First-principles data

CuWO4 (P-1), +3% biaxial strain in the (010) plane
functional: PBE
unit-cell edge length a: 4.998 Å
unit-cell parameter b: 4.862 Å
length of lattice vector c: 6.236 Å
crystal density: 6.971 g/cc
mean nearest-neighbour (NN) spacing: 1.874 Å
minimum distance from Cu to its nearest neighbors: 1.921 Å
measured: CuWO4 (triclinic cuproscheelite, P-1): a = 4.709, b = 5.845, c = 4.884 Å (powder x-ray diffraction, on the paper's own axes); unstrained CuWO4 (P-1): density = 7.5 g/cm³ (298 K)

InSbSe3 (R3m), -0.75% biaxial strain in the (0001) plane
functional: r2SCAN+D3(BJ)
unit-cell edge length a: 3.971 Å
length of lattice vector c: 28.62 Å
crystal density: 6.036 g/cc
mean nearest-neighbour (NN) spacing: 2.748 Å
minimum distance from In to its nearest neighbors: 2.658 Å
first-shell In bond distance (max.): 2.901 Å
measured: unstrained InSbSe3 (α, orthorhombic): density = 6.16 g/cm³